Simulation summary

- monoclinic nickel cobalt fluoride (NiCo3F12) (No. 15): r²SCAN+U bulk elastic modulus 39 GPa
- triclinic F15 N1 O22 S5 Zr6 (No. 1): r2SCAN meta-GGA bulk elastic modulus 11 GPa
- tetragonal O6 Si1 Ti2 (No. 136): r²SCAN+U bulk elastic modulus 254 GPa
- triclinic Fe1 O4 P1 (No. 2): r²SCAN+U bulk elastic modulus 38 GPa; vs measured: Fe1 O4 P1 (P3121): bulk modulus = 24.2 GPa (high-pressure neutron powder diffraction)